With r2SCAN+D3(BJ), we obtain for Sb<sub>4</sub>S<sub>2</sub>SeTe<sub>3</sub> (Cm) an average volume per atom of 29.0 Å³ per atom.
With PET-MAD-S 1.6 (machine-learned potential), we obtain for Pd<sub>2</sub>P (Cmc2<sub>1</sub>) an average volume per atom of 14.6 Å³ per atom.
With r2SCAN, we obtain for Cu2ZnGeS2TeSe (P1) an average volume per atom of 21.3 Å³ per atom.
With PBEsol, we obtain for SrAg<sub>5</sub>In (I-4m2) an average volume per atom of 20.2 Å³ per atom.
With r2SCAN, we obtain for NiCu<sub>2</sub>Al<sub>2</sub> (Cm) an average volume per atom of 12.2 Å³ per atom.
With vdW-DF3-opt1, we obtain for Sc<sub>2</sub>Fe<sub>4</sub>SiGeC<sub>2</sub> (Amm2) an average volume per atom of 12.2 Å³ per atom.
Calculations on KAsF4 (C2) with vdW-DF-C09 yield an average volume per atom of 15.8 Å³ per atom.
Calculations on Ir<sub>8</sub>Cu (I4/mmm) with PBEsol yield an average volume per atom of 13.9 Å³ per atom.
Calculations on BaRu<sub>2</sub>O<sub>6</sub> (P-31m) with r2SCAN yield an average volume per atom of 14.8 Å³ per atom.
Calculations on PuIn (P4/mmm) with r2SCAN yield an average volume per atom of 26.1 Å³ per atom.
With PBEsol, we obtain for Mn2Pt6Ni (Fmmm) (remark: not the ground state) an average volume per atom of 14.0 Å³ per atom.
Calculations on CaNiSnGe2 (Fmm2) with r2SCAN yield an average volume per atom of 20.0 Å³ per atom.
With PBEsol, we obtain for Y<sub>4</sub>As<sub>2</sub>SbBi (P2/m) an average volume per atom of 26.5 Å³ per atom.
With r2SCAN, we obtain for ordered ScSe<sub>0.5</sub>S<sub>0.5</sub> (R3m) an average volume per atom of 19.0 Å³ per atom.
Calculations on Sn<sub>4</sub>SeS<sub>3</sub>C<sub>4</sub>N<sub>4</sub>F<sub>4</sub> (Pm) with rev-vdW-DF2 yield an average volume per atom of 19.7 Å³ per atom.
Calculations on AuInO<sub>2</sub> (R-3m) with r2SCAN yield an average volume per atom of 14.8 Å³ per atom.
Calculations on Pt2Si (I4/mmm) with optB88-vdW yield an average volume per atom of 15.9 Å³ per atom. Experimentally, it has a volume of 15.49 Å³/atom (diffraction).
With LDA, we obtain for Ca<sub>2</sub>AgGaSe<sub>4</sub> (I-42m) an average volume per atom of 28.3 Å³ per atom.
With PBEsol, we obtain for YAu<sub>2</sub>Al<sub>2</sub> (I4/mmm) an average volume per atom of 19.3 Å³ per atom.
With PBEsol, we obtain for SrPbTe<sub>2</sub> (P-31m) an average volume per atom of 35.3 Å³ per atom.
With BEEF-vdW, we obtain for NbVCrCo (I4/mmm) an average volume per atom of 13.5 Å³ per atom.
With PET-OMat-S (machine-learned potential), we obtain for RbUAuSe<sub>3</sub> (Cmcm) an average volume per atom of 29.6 Å³ per atom.
With r2SCAN+rVV10, we obtain for Mn<sub>4</sub>Co<sub>8</sub>Sn<sub>3</sub>Pb (Pm-3m) an average volume per atom of 13.2 Å³ per atom.
Calculations on TiPd<sub>5</sub>Cu<sub>2</sub> (I4/mmm) with r2SCAN yield an average volume per atom of 14.0 Å³ per atom.
With r2SCAN, we obtain for Hf<sub>4</sub>AlP (I422) an average volume per atom of 18.8 Å³ per atom.
With mBEEF, we obtain for Cr<sub>2</sub>Pd<sub>3</sub>Pt<sub>5</sub> (Pm) (remark: not the ground state) an average volume per atom of 14.5 Å³ per atom.
With HSE06, we obtain for ScPd<sub>6</sub>PbGe (P-6) an average volume per atom of 16.5 Å³ per atom.
With PBEsol, we obtain for Sc<sub>3</sub>Pt<sub>2</sub>In (P4/mmm) an average volume per atom of 18.8 Å³ per atom.
Calculations on NiRhAgCu<sub>3</sub> (I4/mmm) with r2SCAN yield an average volume per atom of 12.8 Å³ per atom.
Calculations on aluminum monoxycarbide (I-42d) with PBEsol yield an average volume per atom of 11.2 Å³ per atom.
Calculations on Pt<sub>2</sub>PdNi<sub>6</sub> (P4<sub>2</sub>/mnm) with PET-OMat-S (machine-learned potential) yield an average volume per atom of 12.5 Å³ per atom.
With HSE06+D3, we obtain for InSb<sub>3</sub>S<sub>2</sub>Te<sub>4</sub> (Pm) (remark: doubtful: the cells may differ in a second way, such as a distortion that only some of them made, so their differences needn't come from the stated change) an average volume per atom of 30.2 Å³ per atom.